Crystal, Space group, Case, Theory, Remark, Result, experiment
Nb2CN, R-3m, -, DFT-r2SCAN, -, density of states N(E) averaged over approximately EF ± 0.4 eV 0.440 states/eV per atom, -
BiScSe2Te, -, "sheet, two monolayers stacked with a 180° twist, tellurium above scandium", DFT (LDA), doubtful: the gap is so narrow that the bands may be crossed or inverted, calculated Eg 0.14 eV, -
zinc blende GaSb, -, -, MS2, -, cell volume per atom 28.5 Å^3/atom, -
anti-Ruddlesden–Popper Ca4As2O, I4/mmm, -, DFT-r2SCAN, -, enthalpy of formation -1.96 eV atom⁻¹, -
Mo2TiZrN4, "Pmm2, orthorhombic", "(2,2) superlattice", PET-MAD-S 1.6 (machine-learned potential), -, enthalpy of formation -1.10 eV atom⁻¹, -
hcp Ti, -, -, SCAN, -, cell volume per atom 17.2 Å^3/atom, volume 17.66 Å³/atom (diffraction)
TaNbC2, Pmm2, -, MACE-MPA-0 (machine-learned potential), -, cell volume per atom 11.7 Å^3/atom, -
hcp Au, "P6_3/mmc, hexagonal", -, MACE-MPA-0 (machine-learned potential), -, cell volume per atom 18.1 Å^3/atom, volume 17.77 Å³/atom (diffraction)
rock salt NaCl, "Fm-3m, cubic", -, DFT-PBE, -, cell volume per atom 23.2 Å^3/atom, "volume 22.42 Å³/atom (295 K, diffraction)"
Mg2Cd2SeTe3, "Pmm2, orthorhombic", -, PET-OMat-S (machine-learned potential), -, Voigt–Reuss–Hill shear modulus 13.41 GPa; E_Hill 35.87 GPa; max. Γ phonon freq. (computed cell) 261.6 cm-1; ν (Hill average) 0.338; longitudinal acoustic velocity (polycrystalline average) 3.468 km s⁻¹; polycrystalline transverse sound velocity 1.716 km s⁻¹, -
In2GaP2As, Imm2, -, DFT-PBE, -, a 4.164 Å; b 12.44 Å; lattice parameter c 5.895 Å; ρ 4.743 g/cc; avg. NN distance rNN 2.471 Å; average distance d_avg from In to the 4 nearest atoms 2.599 Å, -
WSeS, "P-6m2, hexagonal", "(4,4) superlattice", DFT (LDA), -, direction-averaged hole mass mh (harmonic mean) 0.823 m_0, -
HfSeTe, -, "sheet, two monolayers in the same orientation, tellurium above hafnium", DFT-PBE, doubtful, WF 4.84 eV, -
PtS2, -, "sheet, bilayer, 180° twist, S on top of S", rev-vdW-DF2, -, ionisation energy 6.19 eV, -
BiSnSbTe4, -, "sheet, two monolayers in the same orientation, tellurium above bismuth", rVV10, doubtful, ionisation energy 5.11 eV, -
SiGeTeS3, "P1, triclinic", "(1,1) superlattice", DFT-HSE06, -, calculated Eg 2.17 eV, -
Pb2SiGeC4, "P3m1, trigonal", "(1,1) superlattice", HSE06@PBE, -, calculated Eg 1.05 eV, -
GaSe, -, "sheet, 2L, parallel orientation, Se eclipsing Se", PBEsol+D3(BJ), -, adhesion energy between the two layers 0.355 J m⁻², -
WMoS3Se, "P3m1, trigonal", "(1,1) superlattice", GW (G0W0@PBE), doubtful, calculated Eg 1.16 eV, -
Ga2SeS, -, sheet, DFT-HSE06, doubtful, ionisation energy 6.74 eV, -
La2Te2BrCl, P21/c, 2 + 2 superlattice, DFT-PBE, -, enthalpy of formation -1.90 eV atom⁻¹, -
WTe2, -, "sheet, two layers, parallel, Te over W", rev-vdW-DF2, doubtful, ionisation energy 4.95 eV, -
BiLiO3, "R-3c, rhombohedral", -, PW91, -, calculated Eg 0.57 eV, BiLiO3 (Pccn): optical gap 1.63 eV (diffuse reflectance)
Al2Cu2AgNi, "P4mm, tetragonal", "(1,1) superlattice", MACE-MPA-0 (machine-learned potential), -, cell volume per atom 13.3 Å^3/atom, -